crystal  symmetry  case  theory  remark  result  experimental value
Ra3Sm4O9  R32  -  DFT-HSE06  4f levels left out  calculated bandgap energy 4.19 eV  -
cubic CsLiMoO4  -  -  r²SCANh  -  net magnetization 0.00 μ_B/atom  -
Cu2PdF6  P2_1/c, no. 14  -  DFT-HSE06  -  calculated bandgap energy 3.19 eV  -
SrBeF4  Fddd, no. 70  -  r²SCAN+rVV10  -  net magnetization 0.00 μ_B/atom  -
TaSCl3  P-42_1m, no. 113  -  r²SCAN+rVV10  -  V/N 25.6 Å³ per atom  -
CdTe  Pm-3n, no. 223  -  DFT-PBE  -  formation energy from the elements -0.38 eV atom⁻¹  CdTe (F-43m): formation enthalpy -0.479 eV/atom (single crystal, 298 K)
CsPbO(CO3)  P1, no. 1  -  r²SCAN+rVV10  -  net magnetization 0.00 μ_B/atom  -
PaN2  C2/c, no. 15  -  DFT-r2SCAN  -  V/N 14.8 Å³ per atom  -
LiScZrO4  Pnma, no. 62  -  DFT-HSE06  -  calculated bandgap energy 5.55 eV  -
EuCl2  Fm-3m  -  r²SCAN+rVV10  -  formation energy from the elements -2.81 eV atom⁻¹  EuCl2 (Pnma): formation enthalpy -197 kcal/mol (298 K, solution calorimetry)
SrZnSi  P6_3/mmc, no. 194  -  DFT-r2SCAN  -  V/N 23.8 Å³ per atom  -
Cs3MnS4  P-42_1c, no. 114  -  DFT-PBE  -  formation energy from the elements -0.94 eV atom⁻¹  -
Sr4ThRu3O12  P2_1/c, no. 14  -  DFT-r2SCAN  -  V/N 13.4 Å³ per atom  -
RbPbF3  R-3, no. 148  -  DFT-r2SCAN  -  calculated bandgap energy 4.72 eV  -
RbCuZrSe3  Cmcm  -  DFT-r2SCAN  -  calculated density 5.17 g/cm3; ΔE vs. competing phases -73 meV per atom; atomisation energy per atom 4.32 eV atom⁻¹  -
Li5Ba2Sb3  R3m, no. 160  -  HSEsol  -  formation energy from the elements -0.96 eV atom⁻¹  -
LaBiThSe2  Pnma, no. 62  -  r²SCAN+rVV10  -  calculated density 8.32 g/cm3; ΔE vs. competing phases 87 meV per atom; atomisation energy per atom 5.41 eV atom⁻¹; total density of states (TDOS) at EF 0.19 per eV per atom  -
cubic K2LiAlF6  -  -  DFT-HSE06  -  calculated minimum direct band gap 10.22 eV  -
Mn(BF4)F  Cmc21  -  r²SCAN+U  -  V/N 14.9 Å³ per atom  -
Re2B3  R-3m  -  DFT-PBE  -  calculated density 13.79 g/cm3; ΔE vs. competing phases 135 meV per atom; atomisation energy per atom 7.15 eV atom⁻¹; total density of states (TDOS) at EF 0.38 per eV per atom  -
ZrO2  P-3m1, no. 164  -  DFT-HSE06  -  calculated minimum direct band gap 6.14 eV  ZrO2 (monoclinic, P21/c): smallest direct gap 5.3 eV (electron energy loss spectroscopy)
Lu2MoO6  C2/c, no. 15  -  DFT-r2SCAN  -  net magnetization 0.00 μ_B/atom  -
RbCeGa8  Cmmm, no. 65  -  DFT-PBEsol  -  ΔE(f → empty bands) in the Hubbard-I limit 2.5 eV  -
CsRb3HgAs2  P-3m1, no. 164  -  r²SCAN+rVV10  -  calculated density 4.05 g/cm3; ΔE vs. competing phases 46 meV per atom; atomisation energy per atom 1.95 eV atom⁻¹  -
Ba2LuPuO6  C2/m, no. 12  -  DFT-r2SCAN  -  O2 release energy 7.02 eV per molecule; first-stage gravimetric O2 release capacity 1.0 %  -
CrRhTeO6  P4_2nm, no. 102  -  r²SCAN+U  -  net magnetization 0.00 μ_B/atom  -
Ta2BSe2  P-3m1, no. 164  -  DFT-PBEsol  -  square-wire resistivity ρ (w = 8 nm, T = 300 K) 50.6 μΩ·cm  -
ZnHfN2  P3m1, no. 156  -  DFT-PBE  -  formation energy from the elements -0.93 eV atom⁻¹  -
GdAl2  P6_3/mmc, no. 194  -  DFT-r2SCAN  -  calculated density 5.70 g/cm3; ΔE vs. competing phases 21 meV per atom; atomisation energy per atom 4.28 eV atom⁻¹; total density of states (TDOS) at EF 0.49 per eV per atom  GdAl2 (Fd-3m): density 5.689 g/cm³ (X-ray density)
perovskite LuGaO3  Pnma, no. 62  -  DFT-PBE  -  calculated bandgap energy 3.57 eV  -
Li3ZnInSi2  Pmm2, no. 25  -  r²SCAN+rVV10  -  V/N 16.4 Å³ per atom  -
TaW2B3  Cmcm, no. 63  spin-restricted  DFT-PBE  -  shear modulus G 196 GPa; Young's modulus 488 GPa  -